Computed values

Cs2MgH2F2 (I4/mmm) (+3% uniaxial strain along [001]) was studied in PET-MAD-S 1.6 (machine-learned potential), where its energy relative to the unstrained cell equals 1.356 meV/atom and its uniaxial stress, positive in tension equals 0.712 GPa.

trigonal Mo2 N3 Ta1 (P-3m1) (+1.5% (10-10) biaxial strain) was studied in PET-OMat-S (machine-learned potential), where its energy relative to the unstrained cell equals 9.943 meV/atom and its mean in-plane stress, positive in tension equals 10.06 GPa.

Within SevenNet-l3i5 (machine-learned potential), lead-tin yellow type I (Pb2SnO4) (P42/mbc) (external pressure of 2 GPa) is found to have a volume of 17.6 Å³ per atom.

Within DFT-PBEsol, orthorhombic C1 Si1 Ti2 (Pmmn) (external pressure of 3 GPa) is found to have a volume of 12.7 Å³ per atom.

Within DFT-PBEsol, rhombohedral Fe2 O6 Pb1 Sn1 (R3) (+6.75% [1-100]/[11-20] shear strain) is found to have a theoretical smallest direct gap of 0.376 eV.

Within GFN1-xTB (tight binding), rhombohedral ordered Si0.5Ge0.3Sn0.2 (R3m) (-1.5% (0001) biaxial strain) is found to have an energy relative to the unstrained cell of 4.713 meV/atom and a mean in-plane stress, positive in tension of -1.862 GPa.

Within rSCAN, CoNiGe2 (Pmn21) is found to have a density of states within about 0.2 eV of the Fermi level of 0.316 states/eV per atom.

ZrTi3O8 (P-4m2) (-1.2% biaxial strain in the (110) plane) was studied in DFT-PBE, where its energy relative to the unstrained cell equals 2.429 meV/atom and its mean in-plane stress, positive in tension equals -2.424 GPa.

Mn2As (P4/nmm) (spins alternating (110) planes) was studied in DFT-PBEsol, where its density of states within about 0.2 eV of the Fermi level equals 0.676 states/eV per atom, its spin polarisation near the Fermi level equals 30.34 %, its largest spin moment on one atom equals 2.885 μB and its energy relative to the ferromagnetic start equals -70.52 meV per Mn atom. When Mn2As (Cu2Sb (C38) type, P4/nmm) is measured, the ordered moment is 3.7 μB (for Mn, 298 K, A site, neutron diffraction).

antifluorite Rb2Se (Fm-3m) (external pressure of 4 GPa) was studied in DFT-r2SCAN, where its lattice constant a equals 7.595 Å, its density equals 3.789 g/cm³, its mean distance to the nearest neighbour equals 3.289 Å, its shortest distance from Rb to its first shell of neighbours equals 3.289 Å, its longest distance from Rb to its first shell of neighbours equals 3.289 Å and its change in volume equals -16.11 %. Measurements on Rb2Se (Fm-3m) at ambient pressure find a = 8.01 Å (quoted from the D'Ans-Lax handbook) and a density of 3.22 g/cm³.

Within RPBE+D3, hexagonal Ag1 F3 Li2 (P63/mcm) (remark: doubtful) is found to have a hole mass (harmonic mean over directions) of 1.296 m_e.

tetragonal ordered Sr0.5Ca0.5FeO2 (I4/mmm) was studied in PBE+U, where its net moment equals 1.00 μB per atom.